Simulation summary

According to DFT-r2SCAN, wurtzite-derived beryllium silicon nitride has an enthalpy of formation of -1.40 eV atom⁻¹. At the DFT-r2SCAN level, FeLaGeH (P4/nmm, no. 129) shows an enthalpy of formation of -0.61 eV atom⁻¹. According to DFT-r2SCAN, a (011)-oriented intermetallic ScPtZn$_{2}$ surface (Pmmn, no. 59) has a work function of 3.55 eV. At the DFT-r2SCAN level, the (021) surface of K3Au4 (Cmcm) shows a work function of 2.18 eV. According to DFT-r2SCAN, Ca$_{2}$Pt$_{2}$Sb (calcium platinum antimonide) (C2/c, no. 15) has a net magnetic moment μ of 0.00 μB per atom. According to G0W0 from r²SCAN, Li2Si3O7 (Pbcm) has a calculated fundamental band gap from G₀W₀ of 9.10 eV. According to DFT-PBEsol, TlPd$_{2}$Se$_{3}$ (thallium palladium selenide) (P$\bar{3}$m1, no. 164) has a net magnetic moment μ of 0.00 μB per atom. At the Boltzmann equation in PET-MAD, on a structure that the potential relaxed and DFT didn't level, clinopyroxene MgGeO3 (C2/c) (temperature: 300) shows a relative coherence contribution to the lattice thermal conductivity at room temperature (BTE, machine-learned potential) of 4.00 %, a proportion of heat-carrying phonon scattering due to 4-phonon interactions at room temperature (Peierls-Boltzmann equation, machine-learning force field) of 3.0 %, a MFP below which phonons contribute 50% of κ$_{lat}$ at room temperature (ML potential, BTE) of 61.5 nm, a phonon thermal conductivity along a at room temperature from the BTE with MLIP force constants of 10.13 W/mK, a κ$_{ph}$,b (300 K, MLIP + BTE) of 9.24 W/mK and a c-axis phonon thermal conductivity κ$_{ph}$ at room temperature (Boltzmann transport equation, MLFF) of 17.05 W/mK. According to r²SCAN+U, Sr$_{2}$CrO$_{4}$ (strontium chromium oxide) (I4/mmm, no. 139) has a maximum local magnetic moment of 1.64 μ_B, a spontaneous magnetization of 0.00 T and a ferromagnetic stabilization energy relative to the lowest competing magnetic order of -35 meV per magnetic atom. At the r²SCAN+rVV10 level, the (100) surface of Sm2MgSe4 (Fd-3m) (remark: may be polar) shows a surface energy σ of 0.79 J/m². According to DFT-r2SCAN, Hf2Be2Ga (P4/mbm) has an enthalpy of formation of -0.40 eV atom⁻¹. At the the study of a defect (r²SCAN, against HSE06's band edges) level, a bismuth substitutional on tin in SnNbO$_{4}$ (tin niobium oxide) (Cm, no. 8) shows a defect formation energy E$_{f}$ (E$_{F}$ at midgap, most favorable chemical potentials) of -0.79 eV. According to r²SCAN+rVV10, tetragonal copper cadmium germanium selenide (spin polarisation off) has an average volume per atom of 22.8 Å³/atom. At the revTPSS level, Ni7Si3 (C2/m) shows a calculated band gap of 0.00 eV. At the r²SCAN+rVV10 level, zinc aluminum telluride (ZnAl$_{2}$Te$_{4}$) (I$\bar{4}$2m, no. 121) shows a net magnetic moment μ of 0.00 μB per atom. According to DFT-r2SCAN, intermetallic ZrRu$_{2}$ (P6$_{3}$/mmc, no. 194) (spin polarisation off) has an enthalpy of formation of -0.40 eV atom⁻¹. At the HSE06 with independent particles level, rosiaite (lead metaantimonate) (wavelength: 254) shows a linear absorption coefficient at a wavelength of 254 nm from HSE06 hybrid-functional bands of 16.25 per μm, a HSE06 high-frequency dielectric constant in the independent-particle approximation of 3.78 and a constringence from HSE06 hybrid-functional bands of 27.6. According to r²SCAN+U, MnAl7W8O32 (Cm) has a maximum local magnetic moment of 3.45 μ_B, a spontaneous magnetization of 0.00 T and a ferromagnetic stabilization energy relative to the lowest competing magnetic order of -25 meV per magnetic atom. According to DFT-HSE06, TiNb$_{3}$O$_{6}$ (titanium niobium oxide) (R$\bar{3}$, no. 148) has an enthalpy of formation of -2.69 eV atom⁻¹. According to DFT-HSE06, AgZn$_{2}$O$_{4}$B (P2$_{1}$/c, no. 14) has an average volume per atom of 14.1 Å³/atom. At the DFT-HSE06 level, Cu$_{2}$BaGeS$_{4}$ (P3$_{1}$21, no. 152) shows a calculated band gap of 2.39 eV. Experiment gives it a band gap of 2.47 eV (powder). According to r²SCAN+rVV10, K$_{3}$Sb$_{2}$Cl$_{9}$ (Pnma, no. 62) has a mass density of 2.67 g/cm^3, an energy above the convex hull of competing phases of 29 meV atom⁻¹ and an atomization energy per atom of 3.06 eV atom⁻¹. According to DFT-r2SCAN, BaMgNi2 (Pmma) has an elastic shear modulus of 22 GPa and an E of 55 GPa. According to G0W0 from r²SCAN (with r²SCAN's spin-orbit coupling added), ZnAg$_{2}$SiTeS$_{3}$ (Cm, no. 8) has a smallest direct bandgap in single-shot GW (G₀W₀) with spin–orbit effects of 1.95 eV and a calculated G₀W₀+SOC gap difference E$_{g}$(direct) − E$_{g}$(fundamental) of 0.14 eV. At the r²SCAN+rVV10 level, In$_{2}$CuAsTe$_{2}$ (Imm2, no. 44) shows a bulk elastic modulus of 51 GPa. At the DFT-r2SCAN level, NiRhSi$_{2}$ (nickel rhodium silicide) (Pmc2$_{1}$, no. 26) shows a bulk elastic modulus of 192 GPa. At the the study of a defect (r²SCAN, against HSE06's band edges, with one trapped carrier's self-interaction removed) level, a copper interstitial defect in dizinc titanate (Zn$_{2}$TiO$_{4}$) (Imma, no. 74) shows a defect formation energy E$_{f}$ (E$_{F}$ at midgap, most favorable chemical potentials) of 1.64 eV and a formation energy of the interstitial with the Fermi level at midgap, referenced to the pure element of 1.64 eV. According to DFT-r2SCAN, a (100)-oriented filled β-Mn-type Re$_{2}$Mo$_{3}$C surface has an E$_{ad}$ of O using r²SCAN of -1.91 eV, an E$_{ad}$ of N using r²SCAN of -2.15 eV and a r2SCAN-calculated ΔΔE_ads(N − O) of -0.24 eV. According to DFT-r2SCAN, RuSi15C16 (Cm) has an enthalpy of formation of -0.17 eV atom⁻¹. According to r²SCAN+rVV10, Ba2OSe (P4/nmm) has a position of the hole polaron level relative to the valence band edge of 0.59 eV and a self-trapping energy for holes of 0.21 eV. At the the study of doping limits (r²SCAN, against HSE06's band edges) level, MgInAlO$_{4}$ (magnesium indium aluminum oxide) (Cmcm, no. 63) shows an upper limit of the Fermi level under n-type doping, measured down from the CBM of 0.32 eV and a VBM-referenced Fermi energy at the hole-doping limit of 1.29 eV. According to r²SCAN+rVV10, ZnSe (Fm-3m) has a net magnetic moment μ of 0.00 μB per atom.